DFT-LDA gives YAg$_4$In [F$\bar{4}$3m] (ε$_{biax}$ = -0.5% in the (001) plane) an atomic volume of 18.7 Å³/atom.
DFT (PBE) gives TiMoRu2 [P4/mmm] an atomic volume of 14.7 Å³/atom.
DFT (PBEsol) gives NaSn$_2$ [Fmmm] an atomic volume of 27.0 Å³/atom. In the lab, NaSn2 (C2/m) shows a volume of 28.91 Å³/atom (150 K, diffraction).
DFT (PBEsol) predicts that LaIn3 [Pm-3m] has an atomic volume of 25.9 Å³/atom.
r2SCAN meta-GGA predicts that In$_3$GaP$_4$ [Cmmm] has an atomic volume of 19.8 Å³/atom.
DFT (PBEsol) gives YScAlN$_3$ [P3m1] an atomic volume of 11.2 Å³/atom.
rev-vdW-DF2 gives defect chalcopyrite zinc thiogallate an atomic volume of 20.8 Å³/atom.
DFT (PBE) gives cubic perovskite calcium titanate (ε$_{biax}$ = +2% in the (001) plane) an atomic volume of 12.0 Å³/atom. In experiments on unstrained CaTiO3 (Pnma), the volume is 11.18 Å³/atom (diffraction).
DFT (PBEsol) gives rock salt cesium fluoride an atomic volume of 26.4 Å³/atom. In the lab, it shows a volume of 27.11 Å³/atom (diffraction).
DFT-LDA gives Li3Bi [P63/mmc] (+0.8% uniaxial strain along [11-20]) an atomic volume of 19.8 Å³/atom.
MACE-MPA-0+D3(BJ) (machine-learned potential) gives InGaSSe [P3m1] (ε$_{biax}$ = +2.4% in the (0001) plane) an atomic volume of 27.0 Å³/atom.
PET-MAD-S 1.6 (machine-learned potential) predicts that Cs$_2$SnAs$_2$ [Ibam] has an atomic volume of 40.7 Å³/atom. When it is measured, the volume is 39.40 Å³/atom (diffraction).